## wurtzite AlAs (space group P63mc, No. 186), biaxial ε_∥ = +1.5%, (0001) plane
LDA results
relative change in the (0001) interplanar spacing: -0.721 %

## MgZnSi2O6 (space group R3, No. 146)
PBEsol results
electron band mass: 0.38 m₀

## BaHgBi (space group P63/mmc, No. 194), at 1 GPa
r2SCAN results
lattice parameter a: 5.312 Å
c: 8.494 Å
density ρ: 8.752 g/cm3
average nearest-neighbor distance ⟨d_NN⟩: 3.288 Å
average nearest-neighbor distance at the 3-coordinate Hg site: 3.067 Å

## ordered Mg0.5Zn0.5Te (space group Cm, No. 8), 54% unlike-species pairs, Cm ordering
PBE results
V/N: 32 Å³/atom

## NiAgCu4Al2 (space group R3m, No. 160)
PET-OMat-S (machine-learned potential) results
bulk modulus K: 133 GPa

## Y4SbO4Cl (space group P2/m, No. 10)
rSCAN results
calculated band gap: 0.2 eV

## Pt (space group Im-3m)
MS2 results
remark: doubtful
energy relative to the face-centred cubic (fcc) structure: 100.6 meV per atom

## Li2NiCuO4 (space group Imma, No. 74)
PBEsol results
DOS near E_F (about ±0.4 eV): 0.399 states/eV per atom
maximum local spin moment: 0.383 Bohr magnetons
ΔE relative to I-4m2: 7.85 meV per atom

## ordered MoS1.25Se0.75 (space group Pm, No. 6), biaxial ε_∥ = -1.6%, (001) plane
HSE06@PBE results
calculated band gap: 1.3 eV

## Zr4CAs4 (space group I4/mmm)
PBE results
remark: doubtful: it includes the strain energy of another functional's geometry
formation enthalpy: -0.4 eV/atom

## Ta2O5 (space group I4/mmm)
r2SCAN results
V/N: 19 Å³/atom
experimental value: Ta2O5 (Pmmm): volume 12.73 Å³/atom (diffraction)

## ordered In1.5Ga0.5O3 (space group R3, No. 146)
r2SCAN results
electron band mass: 0.18 m₀